{"formula": "perovskite CaIrO3", "xc": "r²SCAN", "volume [Å³ per atom]": 11.4, "experiment": "CaIrO3 (Cmcm): volume 11.31 Å³/atom (293 K, diffraction)"}
{"formula": "Cu2ZnSiSe4", "sg": "Pmn21", "xc": "r²SCAN", "volume [Å³ per atom]": 21.1}
{"formula": "Ag2GeHgS3Te", "sg": "Cm", "xc": "r2SCAN+rVV10", "volume [Å³ per atom]": 24.4}
{"formula": "CrB-type BNb", "xc": "GGA-PBEsol", "volume [Å³ per atom]": 11.2, "experiment": "volume 11.39 Å³/atom (diffraction)"}
{"formula": "Hf3OZr", "sg": "C2/c", "xc": "r²SCAN", "volume [Å³ per atom]": 18.5}
{"formula": "BCo2Fe", "sg": "Pnma", "xc": "r²SCAN", "volume [Å³ per atom]": 9.5}
{"formula": "Al6Co", "sg": "Cmcm", "xc": "r²SCAN", "volume [Å³ per atom]": 14.7}
{"formula": "FeGe3", "sg": "P-1", "xc": "r²SCAN", "volume [Å³ per atom]": 15.8}